Calculated properties

Task: estimate the MACE-MPA-0 (machine-learned potential) result for MnCoAl$_{2}$ (space group P4/mmm) (+1.2% (110) biaxial strain).
Answer: volume 12.3 Å³/atom

Task: estimate the GFN1-xTB (tight binding) result for Si$_{2}$CGe (space group Cm).
Answer: volume 18.9 Å³/atom

Task: estimate the rigid-ion Morse (force field) result for Mg$_{3}$ZnO$_{4}$ (space group Pm-3m) (ε_[110] = -0.5%, uniaxial).
Answer: volume 9.4 Å³/atom

Q: What does DFT-PBEsol give for Na4AgAlSn2 (space group C2/m) (+1% uniaxial strain along [001])?
A: The volume is 26.1 Å³/atom.

Experiment gives LiNbO3 (R-3c) a volume of 10.29 Å³/atom (diffraction).
Q: What does PET-MAD-S 1.6 (machine-learned potential) give for paraelectric lithium niobate?
A: The volume is 10.6 Å³/atom.

Q: What does DFT (LDA) give for Pb$_{5}$Se$_{2}$Te$_{3}$ (space group C2/m) (+1% (001) biaxial strain)?
A: The volume is 30.5 Å³/atom.

In experiments on Sr2TiO4 (I4/mmm) at ambient pressure, the volume is 13.58 Å³/atom (diffraction).
Task: estimate the PET-OMAD-S (machine-learned potential) result for Ruddlesden-Popper Sr2TiO4 (space group I4/mmm) (at 10 GPa).
Answer: volume 12.5 Å³/atom

Q: What does DFT (LDA) give for TaMoS$_{2}$Te$_{2}$ (space group P3m1)?
A: The volume is 20.8 Å³/atom.